Calculated properties

Calculations on Sr2MnFe3As4 [P42/mcm] with r2SCAN yield an average volume per atom of 20.4 Å3/atom.
Calculations on VO(AsO4) [P4/n] with HSE06 yield a calculated band gap of 3.61 eV.
With the Wannier-Mott model (on r²SCAN's masses and permittivity), we obtain for ScSnS2Br [Pnma] (remark: by the Wannier-Mott model) a calculated exciton binding energy included in the optical gap of 0.16 eV.
With the study of a defect (r²SCAN, against HSE06's band edges, with one trapped carrier's self-interaction removed), we obtain for Na on Ca's site in Ca3CdO4 [C2/m] a formation energy of the defect with the Fermi level at mid-gap, under growth conditions that favour it of -0.50 eV.
With r²SCAN+rVV10, we obtain for Cs2TlVSe4 [Fddd] a crystallographic density Dx of 4.58 g/cm3, a decomposition energy (negative if stable) of 41 meV atom⁻¹ and an atomisation energy per atom of 3.50 eV per atom.
With r2SCAN, we obtain for the (201) PdHf7O16 surface [P1] a surface energy of 1.38 J m⁻².
With r2SCAN, we obtain for the (100) Mo3Ni20B6 surface [Fm-3m] (ISPIN = 1) a surface energy of 2.84 J m⁻².
Calculations on LaPd4B [Pnma] with r2SCAN yield a crystallographic density Dx of 9.61 g/cm3, an atomisation energy per atom of 5.10 eV per atom and a DOS at the Fermi level of 0.341 per eV per atom.
With vdW-DF-cx, we obtain for Bi2SeS3 [Cmc21] a sliding barrier ΔE_slide of 3.46 meV/Å^2.
With r²SCAN+rVV10, we obtain for MgSnP2 [I-42d] a heat of formation of -0.41 eV per atom.
Calculations on GaS [R-3m] with HSE06 yield a calculated band gap of 2.41 eV. Experiment gives GaS (3-layer polytype, R-3m) a band gap of 2.55 eV (film, room-temperature photoluminescence).
Calculations on LiPtRhO4 [P4122] with r2SCAN yield a modulus of rigidity (G) of 55 GPa and a Young's modulus E of 144 GPa.